{"compound": "Fe3Ni2", "space_group": "P4/mmm", "system": "+1.6% uniaxial strain along [100], other dimensions held", "method": "MACE-MPA-0 (machine-learned potential)", "energy relative to the unstrained cell [meV/atom]": 2.671, "uniaxial stress, positive in tension [GPa]": 4.554}
{"compound": "Br1 H3 Li1 N1", "space_group": "P2_1, no. 4", "system": "cell parameters taken from LiH3NI", "method": "DFT (LDA)", "hole mass (harmonic mean over directions) [m_e]": 1.916}
{"compound": "GeTiSe3", "space_group": "R-3", "system": "at 3 GPa", "method": "PBEsol+DMFT", "largest lasting moment of a d shell in the paramagnet [μB]": 0.378, "largest instantaneous moment of a d shell [μB]": 1.554, "mass enhancement of the quasiparticles": 1.405}
{"compound": "wurtzite indium arsenide", "space_group": "P6_3mc, no. 186", "system": "ε_biax = -0.8% in the (10-10) plane", "method": "SCAN+rVV10", "remark": "doubtful: the gap is so narrow that the bands may be crossed or inverted", "calculated band gap [eV]": 0.02, "experiment": "InAs (wurtzite, P63mc): band gap 0.44 eV (nanostructure, 300 K, polarized photocurrent spectroscopy)"}
{"compound": "Zr3Ir2RhIn3", "space_group": "P-62m", "method": "r2SCAN+SOC", "density of states within about 0.2 eV of the Fermi level [states/eV per atom]": 0.461}
{"compound": "Au1 F6 Rb1", "space_group": "R-3m, no. 166", "method": "DFT-PBEsol", "elastic constant C44 [GPa]": 3.85, "Poisson's ratio (Hill average)": 0.318, "longitudinal speed of sound in a polycrystal [km/s]": 2.226, "transverse speed of sound in a polycrystal [km/s]": 1.151, "elastic Debye temperature [K]": 150.3}
{"compound": "CsCl-type IrAl", "method": "PET-OMat-S (machine-learned potential)", "volume [Å³/atom]": 13.7}
{"compound": "wurtzite CdSe", "space_group": "P63mc", "system": "+1.2% uniaxial strain along [1-100]", "method": "OFR2", "mean electron effective mass [m_e]": 0.08, "experiment": "unstrained CdSe (P63mc): electron mass 0.13 m_e (at Γ)"}
{"compound": "Nb3Au", "space_group": "Pm-3n", "method": "optB88-vdW", "density of states within about 0.2 eV of the Fermi level [states/eV per atom]": 1.463}
{"compound": "Ba1 Bi1 Ca1 F1", "space_group": "P4/nmm, no. 129", "method": "DFT-PBEsol", "remark": "doubtful", "hole mass (harmonic mean over directions) [m_e]": 0.693}
{"compound": "ZrTi3O8", "space_group": "Pm", "system": "-1.2% uniaxial strain along [010]", "method": "DFT-PBEsol", "volume [Å³/atom]": 12.0}
{"compound": "Au7 Co1", "space_group": "Fm-3m, no. 225", "method": "DFT-r2SCAN", "remark": "not the ground state", "volume [Å³/atom]": 17.0}
{"compound": "Mn3Sn2Se2", "space_group": "R-3m", "method": "DFT-PBEsol", "density [g/cm³]": 7.875, "mean distance to the nearest neighbour [Å]": 2.447, "lattice constant a [Å]": 5.391, "lattice constant c [Å]": 14.08, "mean distance from the Se site to its 3 nearest neighbours [Å]": 2.324}
{"compound": "Co2 Fe1 Sn1", "space_group": "P4/mmm, no. 123", "system": "ε_biax = -1.6% in the (001) plane", "method": "DFT-r2SCAN", "volume [Å³/atom]": 13.2}
{"compound": "ordered Zr0.75Ti0.25Se2", "space_group": "Cmmm, no. 65", "system": "uniaxial [010] strain of +3%", "method": "sX-LDA", "calculated smallest direct gap [eV]": 0.306}
{"compound": "Ba1 O3 Sr2", "space_group": "C2/m, no. 12", "method": "DFT-PBEsol", "shear modulus (Hill average) [GPa]": 49.42, "Young's modulus (Hill average) [GPa]": 124.6, "highest zone-centre vibration of the computed cell [cm⁻¹]": 412.4, "energy relative to the Immm order [meV/atom]": -1.805, "Poisson's ratio (Hill average)": 0.261, "longitudinal speed of sound in a polycrystal [km/s]": 5.259}
{"compound": "Mn4 V1 W1", "space_group": "P-3m1, no. 164", "method": "DFT-r2SCAN", "density [g/cm³]": 10.62, "mean distance to the nearest neighbour [Å]": 2.404, "lattice constant a [Å]": 4.652, "lattice constant c [Å]": 7.582, "mean distance from the V site to its 16 nearest neighbours [Å]": 2.739}
{"compound": "molybdenum trioxide-II", "space_group": "P2_1/m, no. 11", "method": "r2SCAN+rVV10", "volume [Å³/atom]": 12.3, "experiment": "MoO3 (Pnma): volume 12.69 Å³/atom (diffraction)"}
{"compound": "Cr1 Ni1 W1", "space_group": "Imma, no. 74", "system": "ε_biax = -2% in the (010) plane", "method": "DFT-r2SCAN", "lattice constant a [Å]": 4.476, "lattice constant b [Å]": 4.869, "lattice constant c [Å]": 6.690, "density [g/cm³]": 13.42, "mean distance to the nearest neighbour [Å]": 2.426, "shortest distance from Cr to its first shell of neighbours [Å]": 2.238}
{"compound": "As3 Cu1 Ge2", "space_group": "Cc, no. 9", "system": "at 1 GPa", "method": "DFT-HSE06", "calculated band gap [eV]": 0.21}
{"compound": "C6 Nb2 Si3 W1", "space_group": "P3m1, no. 156", "system": "sheared by +2.25% between the [11-20] and [0001] axes", "method": "DFT-r2SCAN", "mean distance to the nearest neighbour [Å]": 1.945, "shortest distance from C to its first shell of neighbours [Å]": 1.891, "longest distance from C to its first shell of neighbours [Å]": 2.163}
{"compound": "CoIn2Si2", "space_group": "C2/m", "method": "MACE-MPA-0 (machine-learned potential)", "lowest optical phonon at the zone centre (negative if imaginary) [cm⁻¹]": 48.09}
{"compound": "Ca3 Li2 Mg2 P4", "space_group": "P-3m1, no. 164", "method": "DFT-HSE06", "calculated band gap [eV]": 1.91}
{"compound": "Al4 As3 Ga4 P5", "space_group": "Pmm2, no. 25", "system": "at 8 GPa", "method": "DFT-r2SCAN", "median energy of the optical transitions [eV]": 5.134}